{"formula": "indium metal", "case": "(001)-cut slab, about 13 Å thick, with Zn for the outermost In", "xc": "PBEsol", "remark": "doubtful", "near-Fermi-level density of states (DOS, window half-width ≈ 0.2 eV) [states/eV per atom]": 0.404}
{"formula": "Mn3Ge", "sg": "No. 221", "xc": "PBE", "near-Fermi-level density of states (DOS, window half-width ≈ 0.2 eV) [states/eV per atom]": 1.069, "average band velocity magnitude at E_F [10⁵ m/s]": 1.911, "spin polarization P close to the Fermi level [%]": 59.26, "maximum atom-resolved spin moment [μ_B]": 1.685, "expt.": "Mn3Ge (P63/mmc): ordered moment 2.5 μB (for Mn, roughly, at 100 K, by neutron diffraction, on a powder)"}
{"formula": "Ti2Ag", "sg": "I4/mmm", "case": "(001) surface, 17.8 Å film", "xc": "LDA (VWN)", "near-Fermi-level density of states (DOS, window half-width ≈ 0.2 eV) [states/eV per atom]": 1.282}
{"formula": "ScSb", "case": "(001) film, about 12 Å thick, with Lu for the outermost Sc", "xc": "LDA (VWN)", "near-Fermi-level density of states (DOS, window half-width ≈ 0.2 eV) [states/eV per atom]": 0.202}
{"formula": "4H-metallic silver", "sg": "No. 194", "case": "(0001) surface, 16.9 Å film", "xc": "WC", "near-Fermi-level density of states (DOS, window half-width ≈ 0.2 eV) [states/eV per atom]": 0.295}
{"formula": "NbWCN", "sg": "No. 8", "xc": "r2SCAN+SOC", "near-Fermi-level density of states (DOS, window half-width ≈ 0.2 eV) [states/eV per atom]": 0.113}
{"formula": "ZrWTe8", "sg": "No. 89", "case": "(100) surface, 13.0 Å film", "xc": "PBEsol", "near-Fermi-level density of states (DOS, window half-width ≈ 0.2 eV) [states/eV per atom]": 0.590}
{"formula": "orthorhombic tungsten diphosphide", "case": "(010) surface, 16.7 Å film", "xc": "revPBE", "near-Fermi-level density of states (DOS, window half-width ≈ 0.2 eV) [states/eV per atom]": 0.310}
{"formula": "magnesium monosulfide", "case": "(001)-cut slab, about 10 Å thick, with Mn for the outermost Mg", "xc": "PBE", "near-Fermi-level density of states (DOS, window half-width ≈ 0.2 eV) [states/eV per atom]": 0.108, "spin polarization P close to the Fermi level [%]": -9.07, "maximum atom-resolved spin moment [μ_B]": 4.297}
{"formula": "columbium", "xc": "optB86b-vdW", "near-Fermi-level density of states (DOS, window half-width ≈ 0.2 eV) [states/eV per atom]": 1.560, "average band velocity magnitude at E_F [10⁵ m/s]": 5.480}
{"formula": "Ni2Cu5", "sg": "No. 12", "xc": "PBE", "near-Fermi-level density of states (DOS, window half-width ≈ 0.2 eV) [states/eV per atom]": 0.589}
{"formula": "PdAl2", "sg": "Fm-3m", "case": "(311) surface, 5.3 Å film", "xc": "PBEsol", "near-Fermi-level density of states (DOS, window half-width ≈ 0.2 eV) [states/eV per atom]": 0.629}